Calculations on the point defect Li<sub>Be</sub> in monoclinic NaBeAlTe<sub>3</sub> (Cc) with the study of a defect (r²SCAN+rVV10, against HSE06's band edges, with one trapped carrier's self-interaction removed) yield a defect's formation energy in mid-gap, under the growth that favours it of -0.23 eV. Calculations on a (100)-oriented cubic SrSc<sub>2</sub>O<sub>4</sub> surface (Fd-3m) with DFT-PBEsol (remark: may be polar) yield a surface energy of 1.4 J/m2. Calculations on Nb5Tl2Te2 (I4/mmm) with DFT-PBEsol yield a bulk modulus of 59 GPa. With DFT-r2SCAN, we obtain for hexagonal Ti<sub>2</sub>W<sub>2</sub>AlC<sub>3</sub> (P6<sub>3</sub>/mmc) a volume of 12 Å³/atom. With DFT-HSE06, we obtain for Al4SiC4 (P63mc) a computed least direct gap of 2.66 eV. Measurements on Al4SiC4 (P63mc) find a smallest direct gap of 3.2 eV (hexagonal wurtzite-type Al4SiC4, phase modulated spectroscopic ellipsometry). Calculations on a (01-13)-oriented trigonal Li<sub>3</sub>LaSb<sub>2</sub> surface (P-3m1) with DFT-r2SCAN yield a surface energy of 0.6 J/m2. With DFT (LDA), we obtain for monoclinic Ir<sub>2</sub>Sn<sub>4</sub>GeSi (P2<sub>1</sub>) a formation energy of -0.2 eV/atom. Calculations on tetragonal Na<sub>4</sub>FeS<sub>4</sub> (P-42<sub>1</sub>c) with r²SCAN+rVV10 yield a formation energy of -1.0 eV/atom. Calculations on ThMo6As2Te6 (R-3) with DFT-r2SCAN yield a density of 8.04 g/cm³, an energy above competing phases of 89 meV/atom, a cohesive energy of 4.37 eV/atom and a states at Fermi level of 0.35 per eV per atom. With DFT-r2SCAN, we obtain for tetragonal CoPt<sub>2</sub>Zn (P4/mmm) a bulk modulus of 201 GPa. Calculations on B<sub>2</sub>O<sub>3</sub>-II with DFT-r2SCAN yield a formation energy of -2.5 eV/atom. In experiments on B2O3 (phase not stated), the formation enthalpy is -1273.5 kJ/mol (298.15 K). With DFT-r2SCAN, we obtain for a (21-31)-oriented rhombohedral Lu<sub>2</sub>OsAl<sub>3</sub> surface (R-3m) a work function of 3.6 eV. With r²SCAN+rVV10, we obtain for monoclinic KBiTiO<sub>4</sub> (P2<sub>1</sub>/c) a holes' least distance to the next band, among the states near their edge of 0.00 eV, a hole mass in the lightest direction of 2.09 mₑ, a distance from the holes' edge to the other spin's of 0.00 eV and a holes' distance to the next band at their edge of 0.00 eV. Calculations on the (310) surface of TaRu4Al3 (Im-3m) with DFT-r2SCAN yield a surface energy of 2.9 J/m2. With DFT-r2SCAN, we obtain for Fe3Ni2Sb4 (P42/m) a formation energy of 0.0 eV/atom. With DFT-PBEsol, we obtain for a (110)-oriented tetragonal Ti<sub>2</sub>Fe<sub>4</sub>GeSi surface (P4/mmm) (ISPIN = 1) (remark: may be polar) a surface energy of 3.3 J/m2. With DFT-r2SCAN, we obtain for Ra2BaSrRu2O9 (P63/mmc) a formation energy of -2.3 eV/atom. With DFT-r2SCAN, we obtain for monoclinic Ca<sub>3</sub>Si<sub>2</sub>O<sub>7</sub> (P2<sub>1</sub>/c) a bulk modulus of 93 GPa. With DFT-r2SCAN, we obtain for orthorhombic CaYSi<sub>2</sub> (Amm2) a magnetic moment of 0.0 μB/atom. Calculations on orthorhombic CsC<sub>2</sub>As (Cmcm) with DFT-r2SCAN yield a volume of 24 Å³/atom. Calculations on trigonal SrMnSeO<sub>6</sub> (P312) with r²SCAN+U yield a formation energy of -1.8 eV/atom. Calculations on hexagonal BiTa<sub>7</sub>O<sub>19</sub> (P-6c2) with DFT-r2SCAN yield a density of 8.78 g/cm³, an energy above competing phases of -10 meV/atom and a cohesive energy of 7.10 eV/atom. With G0W0@r²SCAN (with r²SCAN's spin-orbit coupling added), we obtain for tetragonal Hg<sub>2</sub>CdZn<sub>2</sub>Be<sub>3</sub>Te<sub>8</sub> (P-4) a computed least direct gap by G0W0 with spin-orbit coupling of 1.99 eV and a computed excess of the least direct gap over the band gap by G0W0 with spin-orbit coupling of 0.00 eV. Calculations on PbSnGe2Se4 (Pm) with DFT-r2SCAN yield a volume of 27 Å³/atom.